WTiSi3C5 (P3m1), -2.4% uniaxial strain along [11-20] by SevenNet-l3i5 (machine-learned potential) (remark: without LO-TO splitting) -> highest-frequency Γ mode without LO–TO splitting 824 cm⁻¹
NbW3MoC5 (P3m1) by PET-OMat-S (machine-learned potential) -> E_form -0.20 eV atom⁻¹
IrGaO4 (Cmmm) by LDA+U -> mean density of states in a window of roughly ±0.4 eV centred on EF 0.525 states/eV per atom
Cu3Au-type AuAg3 by rSCAN -> E_form -0.05 eV atom⁻¹
AgCuTl2S4 (I-42m), +2.4% biaxial strain in the (001) plane by PBEsol -> softest optical mode frequency at q = 0 (negative if unstable) 44.21 cm⁻¹
HgCdS2 (P3m1) by PET-OMAD-S (machine-learned potential) -> mean atomic volume 25.0 Å^3/atom
BaCaZn2Ag2 (P-3m1) by r2SCAN -> E_form -0.27 eV atom⁻¹
ReNi5 (P-62m) by PBEsol -> elastic stiffness constant C33 457.8 GPa, elastic stiffness constant C44 64.42 GPa, isotropic Poisson ratio (VRH) 0.342, vL (polycrystal) 5.719 km/s, aggregate shear-wave velocity VS 2.804 km/s, Debye characteristic temperature from elastic data 421.7 K
Ba2PdH4 (I4/mmm) by TASK -> reciprocal of the direction-averaged inverse hole effective mass 1.489 m_0
SrGeN2O8 (C2/m) by r2SCAN -> softest optical mode frequency at q = 0 (negative if unstable) 21.01 cm⁻¹, mean high-frequency relative permittivity 3.303, directionally averaged long-wavelength refractive index 1.817
antiferrodistortive SrTiO3 by r2SCAN+rVV10 -> mean atomic volume 11.8 Å^3/atom; vs expt.: volume 11.84 Å³/atom (diffraction)
AlSb (F-43m) by PBEsol -> directionally averaged lattice thermal conductivity κL at 300 K 41.41 W/m·K, average κL at 300 K (isotopically pure) 42.34 W/m·K; vs expt.: thermal conductivity 0.59 W/(cm K) (zincblende)
SrCu3 (R-3m) by r2SCAN+SOC -> mean density of states in a window of roughly ±0.2 eV centred on EF 0.368 states/eV per atom, avg. Fermi velocity vF 6.843 10⁵ m/s
BeHg3S4 (I-42m), (001)-plane biaxial strain: +1%, cell clamped out of plane by evGW0@r2SCAN -> theoretical minimum direct band gap 1.324 eV
Mg2Pd3Sb (P-3m1), +2.4% (0001) biaxial strain by HSEsol (remark: doubtful) -> ΔE vs. the undeformed cell 12.34 meV atom⁻¹
Mg2Hg4Se3S3 (P1) by PET-OMat-S (machine-learned potential) -> E_form -0.54 eV atom⁻¹
CaIn2PbCl6 (R3) by PBEsol -> reciprocal of the direction-averaged inverse hole effective mass 2.690 m_0, G_VRH 5.83 GPa, isotropic Young's modulus in the Voigt–Reuss–Hill (VRH) scheme 16.01 GPa, elastic stiffness constant C11 35.31 GPa, elastic stiffness constant C12 25.13 GPa
BaCaNi (P2_1/m), under uniaxial strain of +1% in the [100] direction by SevenNet-0 (machine-learned potential) (remark: doubtful: it relaxed to a cell whose proportions differ from the given one's by over 8%) -> ΔE vs. the undeformed cell 0.172 meV atom⁻¹, uniaxial stress (tension positive) 0.161 GPa
CaTiSb2 (R3m) by HSE06 -> mean atomic volume 26.4 Å^3/atom
V4Se3S5 (Cm) by rVV10 -> mean atomic volume 19.2 Å^3/atom
MgCd2ZnS4 (Pm) by PBE0-1/3 -> G_VRH 22.35 GPa, isotropic Young's modulus in the Voigt–Reuss–Hill (VRH) scheme 60.15 GPa, maximum zone-centre phonon frequency ω_max of the modelled cell 352.6 cm⁻¹, isotropic Poisson ratio (VRH) 0.345, vL (polycrystal) 4.882 km/s, aggregate shear-wave velocity VS 2.372 km/s
Al4Sb3Se (Pmm2) by HSE06 -> mean density of states in a window of roughly ±0.2 eV centred on EF 0.232 states/eV per atom
Si5GeSn4 (I-4m2) by LDA (remark: without LO-TO splitting) -> highest-frequency Γ mode without LO–TO splitting 374 cm⁻¹
CsIrTe2 (P-3m1) by HSE06 -> electron band mass 0.35 m_0